DFT results

GaAu2Co2Sb [P-6m2] was studied in PBEsol+DMFT, where its highest long-lived on-site d-electron moment in the paramagnetic (PM) phase equals 0.367 μB, its maximum short-time (τ = 0) d-shell moment equals 1.417 μB and its quasiparticle mass renormalisation equals 1.549.
ZrBi2Sb [Cmc21] was studied in BEEF-vdW, where its electronic DOS in a window of about ±0.2 eV centered on the Fermi energy equals 0.479 states/eV per atom.
Within DFT-PBEsol, CdAg2GeSe3Te [Cm] (+1% uniaxial strain along [100]) is found to have an E_strained − E_unstrained of 0.331 meV per atom and a uniaxial stress (+ tensile, − compressive) of 0.446 GPa.
Ag3CuSe2 [R32] (-0.5% biaxial strain in the (11-20) plane) was studied in r²SCAN+SOC, where its average volume per atom equals 21.1 Å³ per atom.
TiOF [P4_12_12] (on the lattice of VOF) was studied in HSE03, where its total magnetic moment per atom equals 0.33 μ_B/atom.
Within rVV10, Zn2Ba [Imma] is found to have a calculated energy band gap of 0.00 eV.
VSe [P6_3/mmc] (+1% biaxial strain in the (0001) plane) was studied in DFT-PBEsol (remark: not the ground state), where its average volume per atom equals 16.8 Å³ per atom. When unstrained VSe (P63/mmc) is measured, the volume is 16.59 Å³/atom (diffraction).
Within WC, GaRh6Ti [P4/mmm] is found to have a calculated energy band gap of 0.00 eV.